Calculated properties

NaLi5P2 [P3m1] (-1% biaxial strain in the (0001) plane) was studied in PBEsol, where its volume equals 16 Å³/atom. Within MACE-MPA-0 (machine-learned potential), PdTe2 [P-3m1] (at 6 GPa) is found to have a volume of 23 Å³/atom. In the lab, PdTe2 (P-3m1) at ambient pressure shows a volume of 23.90 Å³/atom (113 K, diffraction). wurtzite MgO ((10-10) biaxial strain, ε = -2%) was studied in PBE, where its volume equals 12 Å³/atom. Experimentally, unstrained MgO (Fm-3m) has a volume of 9.35 Å³/atom (300 K, diffraction). GeSb2Se4 [I-4m2, No. 119] was studied in PET-OMAD-S (machine-learned potential), where its volume equals 25 Å³/atom. InScY2N4 [I4/mmm, No. 139] was studied in SevenNet-l3i5 (machine-learned potential), where its volume equals 14 Å³/atom. Mo5B6 [Cmmm, No. 65] ((010) biaxial strain, ε = +1%) was studied in PET-OMat-S (machine-learned potential), where its volume equals 10 Å³/atom. Within SevenNet-l3i5 (machine-learned potential), ordered GeS0.75Se1.25 [C2, No. 5] ((001) biaxial strain, ε = -2%) is found to have a volume of 27 Å³/atom. BiSbO4 [I41/a, No. 88] (P = 2.5 GPa) was studied in PET-OMat-S (machine-learned potential), where its volume equals 14 Å³/atom. When BiSbO4 (C2/c) at ambient pressure is measured, the volume is 12.86 Å³/atom (293 K, diffraction). Within r²SCAN, Mg2CdZn2O5 [R3m] (+1.5% uniaxial strain along [0001]) is found to have a volume of 13 Å³/atom. Cd2MgSeTe2 [Cm, No. 8] (under uniaxial strain of -1.5% in the [010] direction) was studied in r2SCAN+D4, where its volume equals 32 Å³/atom. Within r2SCAN+rVV10, InBP2 [P-3m1, No. 164] is found to have a volume of 17 Å³/atom. InBiNi2O6 [R3] was studied in CHGNet 0.3.0 (machine-learned potential), where its volume equals 12 Å³/atom.